DFT results

MnIrO₄ (Cmmm)
functional: HSE06
computed band gap: 0.0 eV

Y₃Pd(PO₄)₄ (P1)
functional: HSE06
computed band gap: 2.6 eV

AgZnPO₄ (P2₁/c)
functional: HSE06
computed band gap: 3.6 eV

Ba₄Hf₃S₁₀ (I4/mmm)
functional: G0W0 with spin-orbit coupling
computed band gap: 1.8 eV

ScAsO₃ (R3m)
functional: DD-r²SCANH with spin-orbit coupling
computed band gap: 6.8 eV

Mg₅SeS₄ (R3̄m)
functional: HSE06
computed band gap: 2.9 eV

Ag8Cu8Hg8FeGe7S32 (I-4)
functional: HSE06
computed band gap: 0.0 eV

Sr-åkermanite (Sr₂MgSi₂O₇) (P4̄2₁m)
functional: DD-r²SCANH with spin-orbit coupling
computed band gap: 8.4 eV
measured: optical gap 7.29 eV (powder, 10 K, host exciton peak in synchrotron VUV excitation spectrum)